Simulation summary

Calculations on MgO (space group F-43m) with MACE-MPA-0 (machine-learned potential) (remark: without LO-TO splitting) yield a highest optical phonon frequency at Γ of 447 cm^-1. Measurements on MgO (rocksalt, Fm-3m) find a highest zone-centre phonon of 396.5 cm⁻¹ (single crystal, 295 K, infrared reflectance).

Calculations on Ge3C (space group P2/m) with PBE yield a heat of formation of 0.52 eV atom⁻¹.

Calculations on Ga2Al3 (space group C2/m) (-3.6% biaxial strain in the (001) plane, other dimensions held) with PBE (remark: doubtful) yield an energy difference ΔE with respect to the unstrained lattice of 22.85 meV atom⁻¹.

With LDA, we obtain for calcite-type GaBO3 (space group R-3c) ((10-10) biaxial strain, ε = +1%) a calculated bandgap of 3.95 eV.

Calculations on ordered Ta0.5Nb0.5Co2 (space group F-43m) with PBEsol yield an a of 6.653 Å, a ρ of 11.49 g/cm3, a mean nearest-neighbour (NN) spacing of 2.485 Å, a distance from niobium to the closest atom in its first coordination shell of 2.759 Å and a longest Nb–neighbour distance in the first coordination sphere of 2.881 Å.

Calculations on Si2N2O (space group Cmc2_1) ((100) biaxial strain, ε = +3%) with HSE06@PBE yield a calculated bandgap of 6.16 eV.

Calculations on CoRu7 (space group Pmmm) ((001) biaxial strain, ε = +2.4%) with PBE yield an average volume per atom of 13.9 Å³/atom.

With PET-OMat-S+D3(BJ) (machine-learned potential), we obtain for Zn4TeSe3 (space group P-43m) (at 4 GPa) an average volume per atom of 22.6 Å³/atom.

With PBE, we obtain for Ca2PbZrO6 (space group Fm-3m) (remark: doubtful) a me* of 0.37 m_e.

Calculations on BiFeSrBaO6 (space group F-43m) ((001) biaxial strain, ε = +3.6%) with LDA (remark: not the ground state; doubtful) yield an average DOS within approximately ±0.2 eV of the Fermi level of 0.068 states/eV per atom and a spin polarization near EF of -51.36 %.

Calculations on Cu3GeO4 (space group Cm) with SevenNet-0 (machine-learned potential) (remark: doubtful: it includes the strain energy of another functional's geometry) yield a heat of formation of -0.61 eV atom⁻¹.

With PET-OMat-S (machine-learned potential), we obtain for CrVCaO4 (space group Imma) a bulk modulus of 149 GPa.

Calculations on ordered Ga0.5Al0.5 (space group R-3m) ((0001) biaxial strain, ε = -1%) with PBEsol (remark: doubtful: the k-mesh, or the interpolation on it, may be too coarse) yield a lowest Γ-point phonon frequency excluding acoustic modes (imaginary reported as negative) of 84.23 cm^-1.

With PBE0, we obtain for AlIn2Sb3 (space group P3m1) (uniaxial ε_[11-20] = +2%, ε⊥ = 0) a calculated minimum direct band gap of 1.564 eV.

Calculations on B2 AlCo with PBEsol yield a ρ of 6.347 g/cm3, a mean nearest-neighbour (NN) spacing of 2.444 Å, an a of 2.822 Å and a shortest Co–X distance (X any atom) of 2.444 Å. Experimentally, AlCo (Pm-3m) has a density of 6.14 g/cm³ (B2, from lattice parameters) and a = 2.86 Å (CsCl type).

With PBE, we obtain for tetragonal TiBaO3 (-0.5% axial strain in the [001] direction) a lowest Γ-point phonon frequency excluding acoustic modes (imaginary reported as negative) of -137.0 cm^-1, a one-third of the trace of the high-frequency dielectric tensor of 5.944, a n∞ (orientational average) of 2.438 and a ne − no of -0.199. In experiments on unstrained TiBaO3 (P4mm), the electronic permittivity is 5.76 (square of refractive index), the refractive index is 2.4 (average) and the size of the birefringence is 0.07 (single crystal).

With PBE, we obtain for Ga2InYO6 (space group R3) ((10-10) biaxial strain, ε = +1%) a cell parameter along the c axis of 14.39 Å, a ρ of 6.003 g/cm3, a mean nearest-neighbour (NN) spacing of 2.063 Å, a distance from gallium to the closest atom in its first coordination shell of 2.003 Å, a longest Ga–neighbour distance in the first coordination sphere of 2.157 Å and a perpendicular strain ε⊥ along the (10-10) normal of -0.884 %.

Calculations on rutile HfO2 (space group P42/mnm) (-1% biaxial strain in the (001) plane) with PBE yield a static dielectric constant of 27.4. In experiments on unstrained HfO2 (phase not stated), the static permittivity is 25 (298 K).

With PBEsol, we obtain for Ca2AuAs (space group Fm-3m) (-1.5% biaxial strain in the (110) plane) a ρ of 6.525 g/cm3, a mean nearest-neighbour (NN) spacing of 3.049 Å, a distance from gold to the closest atom in its first coordination shell of 3.052 Å, a longest Au–neighbour distance in the first coordination sphere of 3.101 Å and a perpendicular strain ε⊥ along the (110) normal of 1.049 %.

Calculations on ordered CdSe0.5Te0.5 (space group P3m1) (-1.5% biaxial strain in (11-20), no Poisson relaxation) with LDA (remark: without LO-TO splitting) yield a highest optical phonon frequency at Γ of 193 cm^-1.

With LDA, we obtain for a 2D slab of GaTe (+1% in-plane biaxial strain) an electron affinity (EA) of 3.67 eV.

Calculations on Ga3Al3Sb3Bi2As (space group Cm) (P = 3 GPa) with PET-MAD-S 1.6 (machine-learned potential) yield an average volume per atom of 27.4 Å³/atom.

Calculations on hcp Pb (space group P63/mmc) with PBEsol yield a ρ0λ along c of 8.191 10⁻¹⁶ Ω m².

Calculations on LiCd5O3F5 (space group R3m) (+0.5% biaxial strain in the (0001) plane) with SevenNet-l3i5+D3(BJ) (machine-learned potential) yield an energy difference ΔE with respect to the unstrained lattice of 0.254 meV atom⁻¹ and a mean biaxial stress (tension positive) of 0.530 GPa.